Computed values

| formula | space group | system | measured | theory | result |
|---|---|---|---|---|---|
| Ag2GeP2 | I-42d | - | - | r2SCAN+rVV10 | magnetic moment per atom 0.00 μB/atom |
| rhombohedral (NO2)BF4 | R3m, #160 | - | - | optB86b-vdW | D_calc 2.16 g cm⁻³; E_hull (compound itself excluded from the hull) 33 meV per atom |
| monoclinic MgBe2F6 | C2, #5 | - | - | HSE06 hybrid DFT | calculated bandgap energy 9.75 eV |
| tetragonal GdCo4B4 | P4_2/n, #86 | - | - | a learned potential, quasi-harmonic to first order, on a structure that the potential relaxed and DFT didn't | MLIP-predicted CLTE at T = 300 K, averaged over the three axes 7.1 ppm/K; mean linear thermal expansion coefficient from 300 to 1000 K predicted by a machine-learning potential 8.5 ppm/K; thermodynamic Grüneisen parameter at 300 K computed with a machine-learned interatomic potential 1.43; αV KT (300 K, ML potential) 4.40 MPa/K; linear thermal expansion coefficient along the a axis at 300 K from a machine-learning potential 7.7 ppm/K; MLIP-predicted axial thermal expansion coefficient αb at 300 K 7.7 ppm/K |
| monoclinic Br2ClF | P2_1/m, #11 | - | - | an independent-particle absorption spectrum (r2SCAN+rVV10, shifted to HSE06's gap) | Δn at 589 nm 0.994; refractive index n (λ = 589 nm) 2.19; calculated absorption onset offset E_onset − Eg 0.30 eV |
| cubic RbPdBi | P2_13, #198 | - | - | r2SCAN+rVV10 | atomic volume 33.0 Å3/atom |
| monoclinic niobium pentoxide (Nb2O5) | Cm, #8 | - | - | DFT (PBEsol) | ε∞ 5.07; wavenumber of the lowest optical phonon at the Γ point 31 cm⁻¹; highest zone-centre phonon wavenumber with the longitudinal-optical (LO) correction 994 cm⁻¹; maximum principal-axis Born charge Z* for Nb 10.51 e; greatest of the three principal refractive indices 2.30 |
| trigonal Li7Zn5Ge3 | P3m1, #156 | - | - | r2SCAN meta-GGA | magnetic moment per atom 0.00 μB/atom |
| cubic BaIrSi | P2_13, #198 | - | - | r2SCAN meta-GGA | average interband ε2 from 800 to 2500 nm 15.5; mean absorption cross section per unit volume of a small sphere in water at wavelengths from 700 to 1350 nm 8.0 μm² per μm³; mean absorption cross section per unit volume of a small sphere in water at wavelengths from 400 to 700 nm 15.7 μm² per μm³ |
| CaZn2As2 | P-3m1 | - | - | HSE06 hybrid DFT | calculated bandgap energy 1.23 eV |
| NdYSbTe3 | Pmm2 | - | - | r2SCAN meta-GGA | formation energy -1.37 eV atom⁻¹ |
| orthorhombic GaNbCl7 | Immm, #71 | - | - | HSE06 hybrid DFT | calculated minimum vertical gap between the valence and conduction bands 2.32 eV |
| PaPtIn | P-62m | - | - | r2SCAN meta-GGA | D_calc 13.63 g cm⁻³; E_coh 5.62 eV atom⁻¹; electronic density of states at the Fermi level N(EF) 0.753 per eV per atom |
| hexagonal yttrium chloride (YCl3) | P6_3/mcm, #193 | - | - | r2SCAN+rVV10 | magnetic moment per atom 0.00 μB/atom |
| monoclinic Li2SbAsTe4 | Cm, #8 | - | - | r2SCAN+rVV10 | atomic volume 26.9 Å3/atom |
| CaBC7 | P-6m2 | wavelength: 633, thickness: 10 | - | PBEsol, for the best-conducting or the mean polarisation | lowest plasmon energy for the most conductive or the average polarisation 1.82 eV |
| orthorhombic ZrMnSi | Pnma, #62 | - | - | DFT (PBE) | site magnetic moment (max.) 2.31 μB; saturation magnetization 0.00 T; modulus of the electron spin polarization P(EF) 0.0 %; energy of the lowest non-ferromagnetic order relative to the ferromagnetic state -23 meV per magnetic atom |
| La2NICl2 | Ima2 | - | - | HSE06 hybrid DFT | calculated bandgap energy 4.18 eV |
| tetragonal YOsGe3 | I4mm, #107 | - | - | DFT-LDA | atomic volume 18.4 Å3/atom |
| rhombohedral sodium iodide (NaI) | R-3m, #166 | - | - | a fit to the RPA's screening (on r2SCAN's bands) | inverse screening length 1.13 Å⁻¹ |
| orthorhombic Sr2NbO3N | Cmc2_1, #36 | - | - | r2SCAN meta-GGA | formation energy -2.70 eV atom⁻¹ |
| rhombohedral Na2Ca2NF3 | R-3m, #166 | - | - | r2SCAN meta-GGA | formation energy -2.59 eV atom⁻¹ |
| orthorhombic BaIn6 | Cmmm, #65 | - | - | DFT (PBEsol) | D_calc 6.79 g cm⁻³; electronic density of states at the Fermi level N(EF) 0.47 per eV per atom |
| cubic Rb3AgO | Pm-3m, #221 | - | - | HSE06 hybrid DFT | calculated minimum vertical gap between the valence and conduction bands 1.08 eV; D_calc 3.55 g cm⁻³; E_hull (compound itself excluded from the hull) 66 meV per atom |
| ScReB2 | Pnma | - | - | PBE, from the Fermi surface | mean plasma frequency 1.33 eV |
| hexagonal calcium cyanamide (CaCN2) | P6_3/mmc, #194 | - | - | HSE06 hybrid DFT | calculated minimum vertical gap between the valence and conduction bands 4.80 eV |
| rhombohedral dicalcium nitride (Ca2N) | R-3m, #166 | - | volume 24.02 Å³/atom (298 K, diffraction) | r2SCAN+rVV10 | atomic volume 23.7 Å3/atom |
| tetragonal SrCu2As2 | P4/nmm, #129 | - | - | r2SCAN meta-GGA | D_calc 6.51 g cm⁻³; E_hull (compound itself excluded from the hull) -18 meV per atom; E_coh 3.67 eV atom⁻¹; electronic density of states at the Fermi level N(EF) 0.33 per eV per atom |
| orthorhombic MoMn2B4 | Immm, #71 | - | - | DFT (PBE) | magnetic moment per atom 0.49 μB/atom |
| tetragonal Li2In3 | P4/mbm, #127 | - | - | r2SCAN, for the best-conducting or the mean polarisation | lowest plasmon energy for the most conductive or the average polarisation 11.20 eV |
| cubic Li2MgAu | F-43m, #216 | - | - | r2SCAN meta-GGA | atomic volume 16.5 Å3/atom |
| cubic PtSbTe | P2_13, #198 | - | - | r2SCAN+rVV10 | calculated bandgap energy 0.00 eV |